We ran PW91 on cubic Co3Fe (space group Pm-3m, #221) and found that its magnetic moment per atom is 1.8 μB/atom.
When hexagonal CoCu (space group P-6m2, #187) (under uniaxial strain of +1.6% in the [11-20] direction) is calculated with DFT (PBEsol), the magnetic moment per atom is 0.8 μB/atom.
We ran DFT (PBEsol) on monoclinic CuCdZn2O4 (space group Pm, #6) and found that its magnetic moment per atom is 0.1 μB/atom.
We ran DFT (PBE) on trigonal Li2FeP2Se6 (space group P312, #149) and found that its magnetic moment per atom is 0.4 μB/atom.
When monoclinic ordered MnGeSe1.5Te0.5 (space group Pm, #6) is calculated with DFT-LDA, the magnetic moment per atom is 1.2 μB/atom.
When trigonal CrMoN2 (space group P-3m1, #164) (using the NbMoN2 cell parameters) is calculated with DFT (PBEsol), the magnetic moment per atom is 0.3 μB/atom.
When tetragonal Pt3Fe3Co2 (space group P-4m2, #115) (using the Mn3Fe3Co2 cell parameters) is calculated with DFT-LDA, the magnetic moment per atom is 1.1 μB/atom.
We ran rev-vdW-DF2 on hexagonal VMnFe4 (space group P-6m2, #187) (+3% biaxial (0001) strain at constant perpendicular cell length) (remark: doubtful) and found that its magnetic moment per atom is 1.2 μB/atom.
We ran PBE+U on orthorhombic Ca2LuNi3O7 (space group Pmmm, #47) and found that its magnetic moment per atom is 0.4 μB/atom.
When MnCoPd2 (space group Pmmm) (-0.5% uniaxial strain along [001]) is calculated with DFT (PBE), the magnetic moment per atom is 1.6 μB/atom.
We ran vdW-DF-cx on monoclinic Co5Pd3 (space group C2/m, #12) (under uniaxial strain of -3% in the [010] direction) and found that its magnetic moment per atom is 1.2 μB/atom.
When monoclinic CaMnSSe (space group Cm, #8) (under uniaxial strain of -1.6% in the [100] direction) is calculated with DFT (PBEsol), the magnetic moment per atom is 0.0 μB/atom.
When Fe3Co4Ni2Si3 (space group P-3m1) (+2% biaxial strain in the (0001) plane) is calculated with r²SCAN+rVV10, the magnetic moment per atom is 1.3 μB/atom.
When rhombohedral FePtPdNi (space group R3m, #160) (+1% isotropic strain within the (10-10) plane) is calculated with DFT (PBEsol), the magnetic moment per atom is 1.0 μB/atom.
We ran DFT (r2SCAN) on L10 CoPd (+2% isotropic strain within the (001) plane) and found that its magnetic moment per atom is 1.2 μB/atom. In experiments on unstrained CoPd (alloy, Fm-3m), the saturation moment per atom is 1.165 μB (magnetic induction).
When rhombohedral Fe4CoNi2 (space group R-3m, #166) is calculated with DFT (PBE), the magnetic moment per atom is 2.0 μB/atom.
When cubic Mo4AlSe8 (space group F-43m, #216) is calculated with DFT (PBEsol), the magnetic moment per atom is 0.1 μB/atom.
We ran LAK on tetragonal PbCr2GeO6 (space group P4mm, #99) and found that its magnetic moment per atom is 0.4 μB/atom.
When orthorhombic V2Rh4O9 (space group Pbam, #55) is calculated with PBE+U, the magnetic moment per atom is 0.4 μB/atom.
When hexagonal LaCo4C (space group P6/mmm, #191) is calculated with DFT (PBE), the magnetic moment per atom is 0.5 μB/atom.
When monoclinic Ca2Ti2MnO8 (space group C2/m, #12) (+2% isotropic strain within the (001) plane) is calculated with DFT (PBEsol), the magnetic moment per atom is 0.2 μB/atom.
When trigonal WVS2Te2 (space group P3m1, #156) (+1.5% isotropic strain within the (0001) plane) is calculated with DFT (PBE), the magnetic moment per atom is 0.1 μB/atom.
When a sheet of NiCrS2Br2 is calculated with DFT (r2SCAN), the magnetic moment per atom is 0.5 μB/atom.
When cubic CaMnO3 is calculated with mBJ, the magnetic moment per atom is 0.0 μB/atom.
We ran DFT (PBEsol) on orthorhombic BaGdSi4 (space group Immm, #71) and found that its magnetic moment per atom is 1.1 μB/atom.
We ran DFT (PBE) on rhombohedral NiCuCd3P10 (space group R3m, #160) and found that its magnetic moment per atom is 0.0 μB/atom.
We ran DFT (PBE) on Mg3CuS4 (space group P-6m2) and found that its magnetic moment per atom is 0.0 μB/atom.
We ran BLYP on FeCoZnSi (space group F-43m) and found that its magnetic moment per atom is 0.9 μB/atom.
We ran DFT (PBE) on γ-Fe (remark: not the ground state) and found that its magnetic moment per atom is 1.1 μB/atom. Measurements on Fe (fcc, Fm-3m) find a saturation moment per atom of 2.5 μB (film, metastable fcc, epitaxial, high-spin, lattice constant 3.65 A).
We ran DFT (PBEsol) on hexagonal NiVS4 (space group P-6m2, #187) and found that its magnetic moment per atom is 0.0 μB/atom.
We ran AM05 on tetragonal TaVSe5 (space group I4mm, #107) and found that its magnetic moment per atom is 0.1 μB/atom.
We ran PW91 on tetragonal Co7PtPd6 (space group P4/mmm, #123) and found that its magnetic moment per atom is 1.1 μB/atom.